First-principles data

tetragonal Nb$_2$Pt (I4/mcm), (001) biaxial strain, ε = +0.8% by MS-PBEl -> V/N 18 Å3/atom
hexagonal CdO (cadmium monoxide) (P6$_3$/mmc) by PBEsol -> V/N 15 Å3/atom [lab value: CdO (Fm-3m): volume 12.95 Å³/atom (diffraction)]
tetragonal HfNb$_5$Au$_2$ (P-4m2) by PBEsol -> V/N 18 Å3/atom
orthorhombic AgBTeSe (I2$_1$2$_1$2$_1$) by HSE06 -> V/N 21 Å3/atom
trigonal GaInAsBi (P3m1) by PBEsol -> V/N 30 Å3/atom
Ag2Ni3As (R-3m) by PBEsol -> V/N 13 Å3/atom
tetragonal Pd$_2$Au$_2$Sn (I4/mmm) by PET-OMAD-S (machine-learned potential) -> V/N 17 Å3/atom
rhombohedral Sc$_2$SbTe (R-3m) by r²SCAN -> V/N 26 Å3/atom
tetragonal SrIr$_2$B$_2$N (I4/mmm), under 5 GPa pressure by rev-vdW-DF2 -> V/N 13 Å3/atom
cubic MnNi$_7$ (Fm-3m), (001) biaxial strain, ε = -1.5% by r²SCAN -> V/N 11 Å3/atom
monoclinic Ca$_6$S$_5$Se (C2/m) by r²SCAN -> V/N 24 Å3/atom
NbTa3 (Immm), at 8 GPa by PET-OMAD-S (machine-learned potential) -> V/N 17 Å3/atom